Computed values

Within rVV10, monoclinic Mo$_{3}$S$_{3}$Se$_{2}$Te (Cm) (biaxial ε$_{∥}$ = -0.75%, (001) plane) is found to have an elastic strain energy of 1.491 meV per atom and an avg. in-plane stress (+ = tension) of -1.544 GPa.
tetragonal TaMo$_{8}$ (I4/mmm) (under 3 GPa) was studied in WC, where its density of states within about 0.2 eV of the Fermi energy equals 0.528 states/eV per atom.
Within SOGGA, EuAgSeF (P4/nmm) (+1% uniaxial strain along [110]) is found to have a volume of 18 A^3/atom. As measured, unstrained EuAgSeF (P4/nmm) has a volume of 19.89 Å³/atom (293 K, diffraction).
monoclinic Ti$_{2}$Ni$_{3}$ (C2/m) was studied in DFT (PBEsol), where its Debye temperature from elastic constants equals 400.3 K.
trigonal SrCa$_{2}$F$_{6}$ (P$\bar{3}$1m) (biaxial ε$_{∥}$ = -0.8%, (0001) plane) was studied in HSE06 hybrid DFT, where its min. optical phonon freq. at Γ (imag. as negative) equals 89.43 cm-1.
BaSiP2O8 (C2/m) (-2% uniaxial strain along [010]) was studied in HSE06+BSE, where its refractive index n at 589 nm with electron-hole interaction equals 1.727.
Within HSE06+D3, monoclinic C$_{2}$H$_{6}$Zn (P2$_{1}$/c) (under 1 GPa) is found to have a min. optical phonon freq. at Γ (imag. as negative) of 59.04 cm-1.
Within PET-OMAD-S (machine-learned potential), CaCd2Sb2 (C2/m) is found to have a Debye temperature from elastic constants of 190.9 K.
Within DFT (PBEsol), orthorhombic Rb$_{2}$K$_{3}$LiO$_{2}$Te (Pmm2) is found to have a heat of formation of -1.1 eV atom⁻¹.
cubic MgK$_{2}$ZnF$_{6}$ (Fm$\bar{3}$m) was studied in SevenNet-l3i5 (machine-learned potential), where its heat of formation equals -3.0 eV atom⁻¹.
Within MACE-MPA-0 (machine-learned potential), tetragonal CsRbCd$_{2}$Bi$_{2}$ (P4mm) (keeping the CsRbMg$_{2}$Bi$_{2}$ lattice) is found to have a min. optical phonon freq. at Γ (imag. as negative) of 33.57 cm-1.
Within HSE06+D3(BJ), monoclinic InGaBr$_{6}$ (C2) is found to have a volume of 28 A^3/atom.